According to HSE12s, Rb$_{2}$CuVS$_{4}$(010) surface [Fddd] (film thickness 9.9 Å) has a calculated E$_{g}$^dir of 1.807 eV.

According to HSE06, an isolated sheet of SnPtSe$_{4}$ [C2/m] (2L) has a calculated E$_{g}$^dir of 1.684 eV.

At the HSE06 level, Ca2SnTe3 [P-3m1] shows a calculated E$_{g}$^dir of 1.771 eV and a hole eff. mass (directional harmonic avg.) of 0.373 m0.

At the HSEsol level, CdZrF$_{6}$(001) surface [Fm$\bar{3}$m] (film thickness 8.4 Å) shows a calculated E$_{g}$^dir of 7.761 eV.

At the LDA level, PtOF$_{2}$ [Pca2$_{1}$] shows a calculated E$_{g}$^dir of 0.566 eV.

At the PBE0@PBE level, NaInSe$_{2}$(11$\bar{2}$0) surface [R$\bar{3}$m] (film thickness 4.0 Å) shows a calculated E$_{g}$^dir of 3.716 eV.

According to HSE06, BaScAuS$_{3}$(010) surface [P2$_{1}$/m] (film thickness 7.8 Å) has a calculated E$_{g}$^dir of 2.915 eV.

According to HISS, the (010) surface of ScInAlN3 [C2/c] (14.0 Å film) has a calculated E$_{g}$^dir of 1.106 eV.

At the HSE06 level, Mg2Zn3Te5 [I-4m2] shows a calculated E$_{g}$^dir of 2.411 eV.

According to HSE06, Li$_{3}$CuCl$_{4}$(11$\bar{2}$0) surface [R3m] (film thickness 3.8 Å) has a calculated E$_{g}$^dir of 5.027 eV.

According to PBEsol+U, SrZn$_{2}$P$_{2}$(101) surface [I4/mmm] (film thickness 11.2 Å) has a calculated E$_{g}$^dir of 1.130 eV. Experiment gives bulk SrZn2P2 (P-3m1) a smallest direct gap of 1.89 eV (powder, diffuse reflectance).

According to r2SCAN, LaTl$_{5}$Te$_{4}$(010) surface [C2/m] (film thickness 9.2 Å) has a calculated E$_{g}$^dir of 1.517 eV.

According to HSE06, AgHg$_{2}$BSe$_{4}$(100) surface [I$\bar{4}$] (film thickness 8.6 Å) has a calculated E$_{g}$^dir of 1.660 eV.

According to HISS, CoVO$_{4}$(001) surface [C2/m] (film thickness 17.8 Å) has a calculated E$_{g}$^dir of 3.414 eV.

According to HSE06, Mg$_{2}$AgAlSe$_{4}$(100) surface [I$\bar{4}$2m] (film thickness 11.9 Å) has a calculated E$_{g}$^dir of 2.216 eV.

According to HSE06, Ag$_{2}$HgGeSSe$_{3}$ [Cm] has a calculated E$_{g}$^dir of 0.690 eV.

According to HISS, a (11-20)-oriented surface of Al<sub>3</sub>GaInSb<sub>5</sub> [R3m] (4.4 Å slab) has a calculated E$_{g}$^dir of 2.247 eV.

According to r2SCAN+SOC, Rb$_{2}$PtTe$_{2}$ [Immm] has a calculated E$_{g}$^dir of 1.498 eV.

At the PBEsol level, cubic Rb3Bi [Fm-3m] (remark: doubtful: the gap is so narrow that the bands may be crossed or inverted) shows a calculated E$_{g}$^dir of 0.236 eV.

At the HSE06 level, the (010) surface of ScIn2GaN4 [Cm] (6.4 Å film) shows a calculated E$_{g}$^dir of 0.890 eV.

At the optPBE-vdW level, Ba$_{2}$InO$_{3}$F [P4/nmm] shows a calculated E$_{g}$^dir of 2.910 eV.

According to r2SCAN, CdZn3S4 [Pmn21] has a calculated E$_{g}$^dir of 2.241 eV. As measured, Cd0.25Zn0.75S (alloy, P63mc) has a band gap of 3.2 eV (film, optical absorption).

At the HSE03 level, In$_{2}$O$_{3}$(11$\bar{2}$0) surface [R$\bar{3}$] (film thickness 11.1 Å) shows a calculated E$_{g}$^dir of 2.166 eV. When bulk In2O3 (cubic bixbyite, Ia-3) is measured, the optical gap is 3.75 eV.

At the GW (G0W0 from r2SCAN) level, ilmenite-type MgGeO$_{3}$(10$\bar{1}$1) surface (film thickness 8.2 Å) shows a calculated E$_{g}$^dir of 5.496 eV. In the lab, bulk MgGeO3 (Pbca) shows an optical gap of 5.68 eV (polycrystal, 295 K, diffuse reflectance).

At the HISS level, an isolated sheet of Bi$_{5}$SbS$_{2}$Te$_{7}$ [Cm] (1-layer) shows a calculated E$_{g}$^dir of 1.616 eV and a hole eff. mass (directional harmonic avg.) of 0.531 m0.

According to r2SCAN+D3(BJ), BaZnO$_{2}$ [Pna2$_{1}$] has a calculated E$_{g}$^dir of 2.780 eV.

According to HSE06, the (11-20) Bi<sub>2</sub>AcLi<sub>2</sub>Rb surface [P-3m1, no. 164] (9.8 Å slab) has a calculated E$_{g}$^dir of 1.055 eV.

According to HISS, Na$_{3}$LaCl$_{6}$(11$\bar{2}$0) surface [R$\bar{3}$] (film thickness 7.0 Å) has a calculated E$_{g}$^dir of 6.868 eV.

According to sX-LDA, the (11-20) surface of RbScGeBr6 [P312] (14.0 Å film) has a calculated E$_{g}$^dir of 3.657 eV.

According to mBEEF, the (11-20) surface of LiAuH2 [R-3m] (11.0 Å film) has a calculated E$_{g}$^dir of 1.554 eV.

At the HSE06 level, MgCd$_{2}$Hg$_{2}$Se$_{5}$ [I$\bar{4}$m2] shows a calculated E$_{g}$^dir of 0.958 eV.

According to PBEsol, CaLaAgTe$_{3}$(010) surface [P2$_{1}$/m] (film thickness 8.7 Å) has a calculated E$_{g}$^dir of 1.146 eV.